First-principles data

Within PBE0, Li2YScTe4 in P2/m is found to have a theoretical smallest direct gap of 1.915 eV.
Ag$_2$CdSiS$_2$Se$_2$ in C2 was studied in AM05, where its theoretical smallest direct gap equals 0.786 eV.
Within HSE06 hybrid DFT, zinc telluride (ZnTe) in Pnma (pressure: 2 GPa) is found to have a theoretical smallest direct gap of 2.360 eV. Measurements on ZnTe (F-43m) at ambient pressure find a band gap of 2.39 eV (2 K).
hafnium chloride (HfCl$_4$) in P2/c (-2% isotropic strain within the (001) plane) was studied in rev-vdW-DF2, where its theoretical smallest direct gap equals 3.842 eV.
Within SCAN0, barium tin oxide (BaSnO$_3$) in R-3 (pressure: 10 GPa) is found to have a theoretical smallest direct gap of 6.307 eV. Experimentally, BaSnO3 (cubic perovskite, Pm-3m) at ambient pressure has a smallest direct gap of 3.1 eV (single crystal, optical transmission).
Within HSE06 hybrid DFT, Lu2S2Te in Immm (on the lattice of In2S2Te) is found to have a theoretical smallest direct gap of 2.528 eV.
CsAlAsH in P3m1 (+0.8% isotropic strain within the (0001) plane) was studied in DFT-LDA, where its theoretical smallest direct gap equals 1.741 eV.
ScOCl in Pmmn was studied in vdW-DF-cx, where its theoretical smallest direct gap equals 4.227 eV.
Within HSE06 hybrid DFT, Mg4Zn4TeSSe6 in Cm is found to have a theoretical smallest direct gap of 2.354 eV.
Within HSE06 hybrid DFT, Sn$_2$Ge$_2$SeTe$_3$ in Pm is found to have a theoretical smallest direct gap of 0.926 eV.
Within HSE06 hybrid DFT, sodium aluminum gallium fluoride (Na$_4$AlGaF$_{10}$) in C2/m (sheared by +1.8% between the [100] and [010] axes) is found to have a theoretical smallest direct gap of 8.257 eV and a median energy of the optical transitions of 18.16 eV.
Within mTASK, GaBNP in Cmm2 is found to have a theoretical smallest direct gap of 2.420 eV.
Within HSE06+D3(BJ), C18H10Cl2O2Se2 in P-1 is found to have a theoretical smallest direct gap of 1.842 eV.
Within optB88-vdW, C4H12F4O2S2Sn2 in P-1 (at 4.5 GPa) is found to have a theoretical smallest direct gap of 3.921 eV.
Within DFT-LDA, Pb$_2$Sn$_2$Se$_3$Te in P4mm is found to have a theoretical smallest direct gap of 0.483 eV.
rubidium copper tungsten oxide (RbCuWO$_4$) in I-4 was studied in DD-r²SCANH, where its theoretical smallest direct gap equals 4.650 eV.